Calculated properties

When a sheet of NiFePBr is calculated with DFT (PBEsol), the unit cell dimension a is 3.469 Å, the unit-cell edge length b is 3.709 Å, the mean nearest-neighbour (NN) spacing is 2.194 Å, the height difference Δz between the highest and lowest atoms is 2.778 Å, the min. Fe–1NN distance is 2.155 Å and the longest Fe bond length in the first coordination shell is 2.552 Å.
We ran r2SCAN+D3(BJ) on S (P3$_2$21) and found that its unit cell dimension a is 7.537 Å, its c-axis length is 4.357 Å, its theoretical density is 2.236 g cm⁻³, its mean nearest-neighbour (NN) spacing is 2.056 Å, its min. S–1NN distance is 2.053 Å and its longest S bond length in the first coordination shell is 2.063 Å. When S (octahedral (orthorhombic), Fddd) is measured, the density is 2.07 g/cm³ (273 K).
When HgSSeZn (P3m1) (-1.5% (0001) biaxial strain) is calculated with DFT (PBE), the unit cell dimension a is 4.058 Å, the c-axis length is 27.73 Å, the theoretical density is 6.333 g cm⁻³, the mean nearest-neighbour (NN) spacing is 2.472 Å, the min. Zn–1NN distance is 2.340 Å and the longest Zn bond length in the first coordination shell is 2.493 Å.
We ran DFT (PBEsol) on Fe2P-type GePt$_2$ (uniaxial strain ε = +2.25% along [1$\bar{1}$00]) and found that its unit cell dimension a is 6.884 Å, its c-axis length is 3.397 Å, its theoretical density is 16.80 g cm⁻³, its mean nearest-neighbour (NN) spacing is 2.483 Å, its min. Pt–1NN distance is 2.429 Å and its longest Pt bond length in the first coordination shell is 2.888 Å. As measured, unstrained GePt2 (Fe2P type, P-62m) has a = 6.68, c = 3.53 Å.
We ran DFT (PBE) on CuGdPb (P6$_3$/mmc) and found that its unit cell dimension a is 4.643 Å, its c-axis length is 7.571 Å, its theoretical density is 10.06 g cm⁻³ and its mean nearest-neighbour (NN) spacing is 2.881 Å.
When B$_2$LiNaO$_4$ (I$\bar{4}$) is calculated with DFT (PBE), the unit cell dimension a is 4.476 Å, the c-axis length is 19.45 Å, the theoretical density is 2.953 g cm⁻³, the mean nearest-neighbour (NN) spacing is 1.656 Å, the min. Na–1NN distance is 2.185 Å and the longest Na bond length in the first coordination shell is 2.211 Å.
When Ag$_2$Cl$_6$Re (R$\bar{3}$) is calculated with rev-vdW-DF2, the unit cell dimension a is 6.509 Å, the c-axis length is 16.74 Å, the theoretical density is 4.984 g cm⁻³, the mean nearest-neighbour (NN) spacing is 2.409 Å, the min. Re–1NN distance is 2.370 Å and the longest Re bond length in the first coordination shell is 2.370 Å. In experiments on it, a = 6.573, c = 16.731 Å (293 K, diffraction).
We ran DFT (PBEsol) on CaO$_9$Pb$_2$Ta$_3$ (P4/mmm) (-0.5% (001) biaxial strain) and found that its unit cell dimension a is 4.003 Å, its c-axis length is 12.11 Å, its theoretical density is 9.768 g cm⁻³, its mean nearest-neighbour (NN) spacing is 2.159 Å, its min. O–1NN distance is 1.977 Å and its longest O bond length in the first coordination shell is 2.050 Å.
We ran r2SCAN meta-GGA on Hf$_2$O$_6$Ti (Immm) and found that its unit cell dimension a is 3.523 Å, its unit-cell edge length b is 4.962 Å, its c-axis length is 10.49 Å, its theoretical density is 9.073 g cm⁻³ and its mean nearest-neighbour (NN) spacing is 2.120 Å.
When cubic BiK$_3$ is calculated with DFT (PBEsol), the unit cell dimension a is 8.548 Å, the theoretical density is 3.470 g cm⁻³ and the mean nearest-neighbour (NN) spacing is 3.701 Å. Experimentally, it has a = 8.805 Å (BiF3 type). Experimentally, BiK3 (P63/mmc) has a density of 2.98 g/cm³.
When a nanosheet of ordered W$_{0.5}$Mo$_{0.5}$S$_2$ is calculated with DFT (PBEsol), the unit cell dimension a is 3.144 Å, the unit-cell edge length b is 5.446 Å, the mean nearest-neighbour (NN) spacing is 2.394 Å and the height difference Δz between the highest and lowest atoms is 3.126 Å.
When Cs$_2$F$_7$MnRb (P4/mbm) is calculated with PBE+U, the unit cell dimension a is 8.459 Å and the c-axis length is 6.298 Å.
When Pd2Ni2SiGe3 (Pm) (-1% biaxial strain in the (001) plane) is calculated with DFT (PBEsol), the unit cell dimension a is 5.422 Å, the unit-cell edge length b is 3.424 Å, the c-axis length is 6.050 Å, the theoretical density is 8.520 g cm⁻³, the mean nearest-neighbour (NN) spacing is 2.368 Å and the min. Pd–1NN distance is 2.369 Å.
We ran DFT-LDA on AsClHg$_2$ (R3m) and found that its unit cell dimension a is 4.392 Å, its c-axis length is 20.50 Å, its theoretical density is 7.441 g cm⁻³ and its mean nearest-neighbour (NN) spacing is 2.593 Å.
We ran PBE+U on Li4Cr3ZnO8 (R-3m) and found that its unit cell dimension a is 5.937 Å and its c-axis length is 14.47 Å.
We ran DFT-LDA on a nanosheet of GeSSeSn and found that its unit cell dimension a is 3.904 Å, its unit-cell edge length b is 4.248 Å, its mean nearest-neighbour (NN) spacing is 2.521 Å, its height difference Δz between the highest and lowest atoms is 2.636 Å, its min. Sn–1NN distance is 2.547 Å and its longest Sn bond length in the first coordination shell is 2.772 Å.
We ran DFT (PBEsol) on tetragonal BaTiO3 (P4mm) and found that its unit cell dimension a is 3.969 Å, its c-axis length is 4.048 Å, its theoretical density is 6.072 g cm⁻³, its mean nearest-neighbour (NN) spacing is 2.094 Å, its min. Ba–1NN distance is 2.786 Å and its longest Ba bond length in the first coordination shell is 2.885 Å. As measured, BaTiO3 (P4mm) has a = 4, c = 4.03 Å (tetragonal perovskite (E2_1)) and a density of 6.02 g/cm³ (tetragonal, calculated from crystal structure).
We ran DFT (PBEsol) on Pd2Ni2GeSi3 (Pm) (-0.5% biaxial strain in the (001) plane) and found that its unit cell dimension a is 5.367 Å, its unit-cell edge length b is 3.388 Å, its c-axis length is 5.939 Å, its theoretical density is 7.490 g cm⁻³, its mean nearest-neighbour (NN) spacing is 2.343 Å and its min. Ge–1NN distance is 2.327 Å.
We ran DFT (PBE) on B$_6$Ho$_2$Ni$_3$ (Cmmm) and found that its unit cell dimension a is 7.693 Å, its unit-cell edge length b is 8.631 Å and its c-axis length is 3.461 Å. When it is measured, a = 7.686, b = 8.668, c = 3.474 Å (single crystal, 300 K, single-crystal X-ray diffraction, on the paper's own axes).
We ran DFT (PBEsol) on Al$_2$Mo (I4/mmm) and found that its unit cell dimension a is 3.214 Å, its c-axis length is 8.745 Å, its theoretical density is 5.511 g cm⁻³ and its mean nearest-neighbour (NN) spacing is 2.669 Å.
When Co$_3$GeNiSi$_3$ (R3) (+1% (0001) biaxial strain) is calculated with DFT (PBEsol), the unit cell dimension a is 6.336 Å, the c-axis length is 7.698 Å, the theoretical density is 7.304 g cm⁻³, the mean nearest-neighbour (NN) spacing is 2.327 Å, the min. Co–1NN distance is 2.312 Å and the longest Co bond length in the first coordination shell is 2.792 Å.
When demicheleite-(Br) (BiBrS) is calculated with PBE+D3(BJ), the unit cell dimension a is 8.156 Å, the unit-cell edge length b is 4.054 Å, the c-axis length is 9.717 Å, the theoretical density is 6.635 g cm⁻³, the mean nearest-neighbour (NN) spacing is 2.768 Å and the min. Br–1NN distance is 3.044 Å. As measured, it has a = 8.02, b = 4.01, c = 9.7 Å (diffraction, on the paper's own axes) and a density of 6.83 g/cm³ (298 K, X-ray).
When In$_3$PSb$_2$ (Fmmm) is calculated with DFT (PBE) (remark: doubtful: the cell's symmetry or starting geometry may have kept it from a lower structure), the unit cell dimension a is 5.936 Å, the unit-cell edge length b is 5.943 Å, the c-axis length is 18.08 Å, the theoretical density is 6.444 g cm⁻³ and the mean nearest-neighbour (NN) spacing is 2.846 Å.
When Ge7Si (Cm) is calculated with DFT (PBEsol), the unit cell dimension a is 13.23 Å, the unit-cell edge length b is 3.988 Å, the c-axis length is 6.907 Å, the theoretical density is 4.966 g cm⁻³, the mean nearest-neighbour (NN) spacing is 2.428 Å and the β angle of the conventional unit cell is 100.0 deg.
When Co$_5$RuTaTi (Pmm2) (+1% (100) biaxial strain) is calculated with r2SCAN meta-GGA, the unit cell dimension a is 3.660 Å, the unit-cell edge length b is 3.592 Å, the c-axis length is 7.324 Å, the theoretical density is 10.77 g cm⁻³, the mean nearest-neighbour (NN) spacing is 2.531 Å and the min. Ti–1NN distance is 2.510 Å.
We ran DFT (PBEsol) on MnZn$_3$ (Pm$\bar{3}$m) (remark: not the ground state) and found that its unit cell dimension a is 3.729 Å, its theoretical density is 8.039 g cm⁻³ and its mean nearest-neighbour (NN) spacing is 2.637 Å. As measured, it has a = 3.85 Å (L1_2, alpha, stable below 320 C).
When CsO$_9$W$_3$ (P6/mmm) (pressurized to 10 GPa) is calculated with DFT (PBEsol), the unit cell dimension a is 7.291 Å, the c-axis length is 3.775 Å, the theoretical density is 7.914 g cm⁻³, the mean nearest-neighbour (NN) spacing is 1.995 Å, the min. Cs–1NN distance is 3.245 Å and the longest Cs bond length in the first coordination shell is 4.105 Å.
When O$_6$PbSrZr$_2$ (P4/mmm) is calculated with r2SCAN meta-GGA, the unit cell dimension a is 4.152 Å, the c-axis length is 8.309 Å, the theoretical density is 6.645 g cm⁻³ and the mean nearest-neighbour (NN) spacing is 2.244 Å.
When CuMgZn (Imma) (+1.6% (001) biaxial strain) is calculated with DFT (PBEsol), the unit cell dimension a is 5.074 Å, the unit-cell edge length b is 5.120 Å, the c-axis length is 6.942 Å, the theoretical density is 5.644 g cm⁻³, the mean nearest-neighbour (NN) spacing is 2.626 Å and the min. Mg–1NN distance is 2.875 Å.
We ran DFT (PBE) on InS (I4/mcm) and found that its unit cell dimension a is 7.941 Å, its c-axis length is 6.672 Å, its theoretical density is 4.638 g cm⁻³, its mean nearest-neighbour (NN) spacing is 2.719 Å, its min. S–1NN distance is 2.513 Å and its longest S bond length in the first coordination shell is 2.513 Å. As measured, InS (Pnnm) has a density of 5.18 g/cm³.
We ran DFT (PBEsol) on CuMn$_2$NiSb$_2$ (R3m) (uniaxial strain ε = -1.6% along [0001]) and found that its unit cell dimension a is 4.196 Å, its c-axis length is 20.16 Å, its theoretical density is 7.709 g cm⁻³, its mean nearest-neighbour (NN) spacing is 2.518 Å, its min. Sb–1NN distance is 2.500 Å and its longest Sb bond length in the first coordination shell is 2.963 Å.
We ran DFT (PBEsol) on CoNi2Si6 (P-3m1) and found that its unit cell dimension a is 3.765 Å, its c-axis length is 9.328 Å, its theoretical density is 5.000 g cm⁻³ and its mean nearest-neighbour (NN) spacing is 2.292 Å.